Formula, Symmetry, Case, Method, Remark, Result, measured
AlB2As3, P-6m2, -, r2SCAN+D4, -, volume per atom 18 A^3/atom, -
lonsdaleite-type Sn, -, "(11-20) plane strained biaxially by -3%, remaining dimensions unchanged", DFT-PBEsol, without LO-TO splitting, top zone-centre optical mode 201 cm-1, "unstrained Sn (β-Sn, I41/amd): highest zone-centre phonon 132.5 cm⁻¹ (Γ5 mode, neutron scattering)"
Ni2CuSn, No. 225, uniaxial [111] strain of +2.4%, PET-MAD-S 1.6 (machine-learned potential), -, "strain energy per atom 4.726 meV atom⁻¹; uniaxial stress (+ tensile, − compressive) 4.627 GPa", -
GaAlS3, Cc, -0.75% biaxial strain in the (001) plane, GLLB-SC, doubtful, reciprocal of the direction-averaged inverse hole effective mass 1.113 m_0, -
Rb2Te, P63/mmc, -, DFT (LDA), -, volume per atom 38 A^3/atom, -
Ba2ZrPbO6, No. 123, -, DFT-r2SCAN, -, computed electronic band gap 0.7 eV, -
Mn2Te3, No. 167, -1.6% isotropic strain within the (0001) plane, DFT-PBEsol, doubtful, volume per atom 22 A^3/atom, -
ordered Hf0.25Zr0.75O2, No. 21, +2.25% isotropic strain within the (001) plane, DFT-r2SCAN, -, computed electronic band gap 4.5 eV, -
HfWO5, No. 31, +1% isotropic strain within the (010) plane, HSE06@PBE, -, computed minimum direct band gap 2.498 eV, -
Ga6N5P, No. 8, -, GFN1-xTB (tight binding), -, volume per atom 15 A^3/atom, -
MgCdZn2O4, C2, C2 order, PBE+D3(BJ), doubtful: it includes the strain energy of another functional's geometry, E_form -1.6 eV atom⁻¹, -
MoSeTe, -, 2D slab, DFT-PBEsol, -, computed minimum direct band gap 1.282 eV, -
ZnTe, F-43m, -, DFT-PBEsol, without LO-TO splitting, top zone-centre optical mode 186 cm-1, highest zone-centre phonon 176.8 cm⁻¹ (inelastic neutron scattering at room temperature)
CsRbAgInCl6, No. 216, cell parameters taken from CsRbAgInBr6, DFT-PBEsol, -, average nearest-neighbour interatomic distance 2.868 angstrom; mean Cl-site bond distance (CN = 2) 2.721 angstrom, -
TiGeSi, F222, -3% uniaxial strain along [001], DFT-PBEsol, -, computed electronic band gap 0.0 eV, -
spinel Sn3N4, No. 227, -, PBE+D3, doubtful: it includes the strain energy of another functional's geometry, ΔE (vs. P31c phase) -131.5 meV atom⁻¹, -